{"compound": "trigonal Hf₂TaSe₃Te₃", "space_group": "P3m1, trigonal", "system": "neutral Te-site vacancy (site 1 of 3), 36-atom supercell, elemental reference states", "method": "rVV10", "formation enthalpy [eV]": 2.8}
{"compound": "ZrNbAlC", "space_group": "P-3m1", "system": "Sn substituting for Al, 1 in 8", "method": "HSE06 hybrid DFT", "ΔE_sub [eV]": -0.4}
{"compound": "monoclinic Zr₂Cu₂Ga₃", "space_group": "P2₁/m, monoclinic", "method": "HISS", "DOS within ~0.4 eV of E_F [states/eV per atom]": 0.240}
{"compound": "rhombohedral Ba₂SrAg", "space_group": "R3m, rhombohedral", "system": "neutral H interstitial, 28-site supercell", "method": "DFT (PBEsol)", "DOS within ~0.4 eV of E_F [states/eV per atom]": 1.158}
{"compound": "hexagonal dihafnium sulfide", "space_group": "P6₃/mmc, hexagonal", "system": "(112̄0) surface plane, film 10.0 angstroms in thickness", "method": "BEEF-vdW", "remark": "doubtful: it includes the strain energy of another functional's geometry", "γ_surf [J m-2]": 1.9}
{"compound": "orthorhombic BaAg₂GeS₄", "space_group": "I222, orthorhombic", "method": "HSE12", "calculated band gap E_g [eV]": 2.0, "experiment": "BaAg2GeS4 (I-42m): band gap = 2.02 eV (powder, UV-Vis-NIR diffuse reflectance)"}
{"compound": "tetragonal CaIn₂Ga₂", "space_group": "I4/mmm, tetragonal", "method": "r²SCAN+D3(BJ)-ATM", "DOS within ~0.4 eV of E_F [states/eV per atom]": 0.260}
{"compound": "trigonal tellurium", "space_group": "P3₁21, trigonal", "system": "(0001) surface plane, film 4.0 angstroms in thickness", "method": "DFT-LDA", "remark": "doubtful", "work function Φ [eV]": 4.3, "experiment": "Te (A8, P3121): work function = 4.76 eV (photoelectric)"}
{"compound": "tetragonal CaMgP", "space_group": "I4/mmm, tetragonal", "system": "(100) surface plane, film 10.2 angstroms in thickness", "method": "r²SCAN+D4", "work function Φ [eV]": 3.4}
{"compound": "Nb3S2", "space_group": "I4/mmm", "method": "r²SCAN+D3(BJ)", "calculated band gap E_g [eV]": 0.0}
{"compound": "orthorhombic HfTi₂Se", "space_group": "Cmcm, orthorhombic", "system": "(010) surface plane, film 14.6 angstroms in thickness", "method": "r²SCAN+SOC", "work function Φ [eV]": 3.6}
{"compound": "orthorhombic BaMg₂Te₂S", "space_group": "Imm2, orthorhombic", "method": "rVV10+SOC", "remark": "doubtful: it includes the strain energy of another functional's geometry", "excess enthalpy over a mechanical mixture of Immm BaMg₂S₃ and Immm BaMg₂Te₃ [meV atom⁻¹]": 34.80}
{"compound": "trigonal Hf₄ZrS₆Se₄", "space_group": "P3m1, trigonal", "system": "Te substitutional on Se (site 2 of 4), 1 out of 12", "method": "r²SCAN+D3(BJ)", "lattice constant a [Å]": 3.691, "c lattice constant [Å]": 30.21, "average distance from the dopant site to its 3 nearest neighbors [Å]": 2.888, "volumetric strain based on volume per atom [%]": 0.925}
{"compound": "Cd2Si2Sb3As", "space_group": "C2", "method": "HSE12", "calculated band gap E_g [eV]": 1.1}
{"compound": "Sr2Mg6Zn3", "space_group": "P-62m", "method": "r2SCAN meta-GGA", "heat of formation [eV atom⁻¹]": -0.1}
{"compound": "monoclinic Ta₇Se₁₂", "space_group": "C2/m, monoclinic", "method": "r²SCAN+D3(BJ)", "calculated band gap E_g [eV]": 0.0}